Computed values

compound & space group & case & theory & remark & result & measured \\
\hline
trigonal MgZn$_{2}$O$_{3}$ & P3m1 & - & GGA-PBE & - & heat of formation -1.84 eV atom⁻¹ & - \\
tetragonal HfZrO$_{4}$ & P-4m2 & -1% axial strain in the [001] direction & GW (G0W0 from PBE) & - & calculated direct gap E$_{g}$,dir 5.859 eV & - \\
wurtzite GaN & P63mc & - & Stillinger-Weber (force field) & without LO-TO splitting & ω$_{max}$(Γ) 867 cm-1 & highest zone-centre phonon 692 cm⁻¹ (300 K, inelastic x-ray scattering) \\
fcc Ag & - & +3% axial strain in the [110] direction & SCC-DFTB (tight binding) & - & mean atomic volume 19.3 Å^3/atom & unstrained Ag (Fm-3m): volume 17.06 Å³/atom (diffraction) \\
alpha-quartz SiO$_{2}$ & - & - & GGA-PBEsol & - & mean atomic volume 12.8 Å^3/atom & volume 12.58 Å³/atom (298 K, diffraction) \\
cubic K$_{2}$LiMnF$_{6}$ & Fm-3m & - & r2SCAN+rVV10 & - & density of states within about 0.2 eV of the Fermi energy 0.445 states/eV per atom; spin polarisation near the Fermi level 100 %; maximum site-projected spin moment 3.743 Bohr magnetons & - \\
Ni3Sn4 & C2/m & -1% uniaxial strain along [010] & GGA-PBE & - & density of states within about 0.2 eV of the Fermi energy 0.432 states/eV per atom; elastic strain energy 0.538 meV per atom; σ (uniaxial, tension positive) -0.927 GPa & - \\
orthorhombic Ti$_{2}$TaMo$_{3}$ & Cmmm & +2% (001) biaxial strain & GGA-PBE & - & calculated energy gap 0.00 eV & - \\